Simulation summary

When 3C-GeC (-0.75% biaxial strain in the (110) plane) is calculated with PET-OMAD-S (machine-learned potential), the energy relative to the unstrained structure is 1.805 meV per atom and the direction-averaged in-plane stress σip (positive for tension) is -3.311 GPa.
When zinc-blende BSb is calculated with PBE, the average volume per atom is 18.4 Å3/atom.
We ran PBEsol on CuAgN (Cmce) and found that its average volume per atom is 13.2 Å3/atom.
When InSi2TaO8 (I-4m2) is calculated with PBEsol, the average volume per atom is 10.6 Å3/atom.
Measurements on AgLa (Pm-3m) find a volume of 26.58 Å³/atom (diffraction). When CsCl-type AgLa is calculated with r2SCAN, the average volume per atom is 27.8 Å3/atom.
When Eu2AgCuP2 (P-6m2) is calculated with MACE-MPA-0 (machine-learned potential), the C44 is 31.53 GPa, the νH is 0.281, the vL (polycrystal) is 3.988 km/s, the transverse acoustic velocity vT in polycrystalline form is 2.202 km/s and the Debye characteristic temperature from elastic data is 264.2 K.
We ran WC on CoNi2Cu2 (I4/mmm) (remark: doubtful: it includes the strain energy of another functional's geometry) and found that its E_form is 0.12 eV per atom.
We ran PBE on a two-dimensional crystal of ordered PbSnI3.5Br0.5 (remark: doubtful) and found that its IP is 6.16 eV.
When α-ZrSi (Pnma) is calculated with SevenNet-l3i5 (machine-learned potential), the G_VRH is 68.89 GPa, the Young's modulus E in the Hill approximation is 176.5 GPa, the νH is 0.281, the vL (polycrystal) is 6.389 km/s, the transverse acoustic velocity vT in polycrystalline form is 3.525 km/s and the Debye characteristic temperature from elastic data is 447.3 K.
When ordered Si0.5Ge0.5 (P3m1) is calculated with rev-vdW-DF2, the lowest zone-centre optic mode frequency (negative when imaginary) is 54.90 cm⁻¹.
When K2NaAlF6 (Fm-3m) is calculated with mBJ (remark: doubtful), the hole effective mass (harmonic mean over directions) is 5.385 m_0.
When ScSbTe3 (C2/m) is calculated with PET-OMAD-S (machine-learned potential) (remark: doubtful: it includes the strain energy of another functional's geometry), the E_form is -0.60 eV per atom.
We ran r2SCAN+rVV10 on NbZrN2 (P4/mmm) (+0.5% biaxial strain in the (001) plane) and found that its density of states within about 0.2 eV of the Fermi energy is 0.435 states/eV per atom.
We ran LDA (VWN) on FeGe2 (Fmmm) and found that its net magnetic moment μ is 0.00 Bohr magnetons per atom.
When Ga2BiCl (P-6m2) is calculated with optB88-vdW, the average volume per atom is 30.4 Å3/atom.
We ran GW (G0W0 from PBE) on GaSc2N3 (P-3m1) and found that its calculated Eg (direct) is 3.027 eV.